[GFN1-xTB (tight binding)] GeSi15 (Amm2), (010) plane strained biaxially by +1.5%, remaining dimensions unchanged: calculated minimum vertical band gap = 0.536 eV
[PBE0@PBE] K2SbNbO6 (Pm), [100]–[010] shear strain: +1.5%: calculated minimum vertical band gap = 4.040 eV
[GGA-PBE] Sn2GeSiO8 (I-4): calculated minimum vertical band gap = 1.692 eV
[GW (G₀W₀@PBE)] anatase-type ZrO2 (I4_1/amd), (001) plane strained biaxially by +3%, remaining dimensions unchanged: calculated minimum vertical band gap = 5.537 eV [measured: unstrained ZrO2 (monoclinic, P21/c): smallest direct gap = 5.3 eV (electron energy loss spectroscopy)]
[HSE06@PBE] ZrSnS4 (P-3m1): calculated minimum vertical band gap = 2.597 eV
[PBE0@PBE] In2Si2O7 (C2/m), at 5 GPa: calculated minimum vertical band gap = 5.466 eV
[r²SCAN] Bi2O3 (P-3m1), at 3 GPa: calculated minimum vertical band gap = 1.908 eV [measured: Bi2O3 (β, tetragonal, P-421c) at ambient pressure: band gap = 2.58 eV]
[HSE06@PBE] Al6PAs5 (Pm), -4.5% biaxial strain in the (001) plane: calculated minimum vertical band gap = 1.572 eV
[GW (G₀W₀@PBE)] Ga3P2As (Cc), -3% biaxial strain in the (001) plane: calculated minimum vertical band gap = 2.317 eV
[GW (G₀W₀@PBEsol)] NaCl, +2% [001] uniaxial strain: calculated minimum vertical band gap = 7.930 eV [measured: unstrained NaCl (rock salt, Fm-3m): band gap = 8.75 eV (mostly low-temperature values)]
[LDA] K6O2BrI (P4/mmm): calculated minimum vertical band gap = 0.772 eV
[GGA-PBEsol] LaYGeI2 (R3m), biaxially strained by +3% in the (0001) plane: calculated minimum vertical band gap = 0.570 eV
[non-SCC DFTB+LJ (tight binding)] BN (P6_3/mmc), starting prototype: NiAs: calculated minimum vertical band gap = 5.255 eV [measured: BN (hexagonal layered, P63/mmc): smallest direct gap = 6.36 eV (film, 300 K, photocurrent excitation spectroscopy)]
[HSE] orthorhombic GeSe: calculated minimum vertical band gap = 1.454 eV [measured: smallest direct gap = 1.15 eV (single crystal, room-temperature absorption)]
[PBE0@PBE] InGaO2, sheet: calculated minimum vertical band gap = 3.410 eV
[revTPSS] Cu2CdSnO4 (C2/m): calculated minimum vertical band gap = 0.423 eV
[GGA-PBE] Ca2ZrSnO6 (Pmm2): calculated minimum vertical band gap = 2.884 eV
[GGA-PBE] CsH2PO4 (P2_1/m), biaxially strained by -1.5% in the (001) plane: calculated minimum vertical band gap = 5.297 eV
[GW (G₀W₀@PBEsol)] MoSeTe (R3m): calculated minimum vertical band gap = 1.762 eV
[AM05] thortveitite (Sc2Si2O7): calculated minimum vertical band gap = 4.564 eV
[GW (G₀W₀@LDA)] AlSb: calculated minimum vertical band gap = 2.094 eV [measured: smallest direct gap = 2.3 eV]
[HSE06@PBE] KLaSn2O6 (P4/mmm), biaxially strained by +3% in the (001) plane: calculated minimum vertical band gap = 3.237 eV
[GGA-PBE] Sb4Se3Te3, two-dimensional structure, uniaxial strain of +1.5% parallel to the shortest primitive vector: calculated minimum vertical band gap = 0.864 eV
[LDA] Cd2PI (R3m) (remark: doubtful: the gap is so narrow that the bands may be crossed or inverted): calculated minimum vertical band gap = 0.040 eV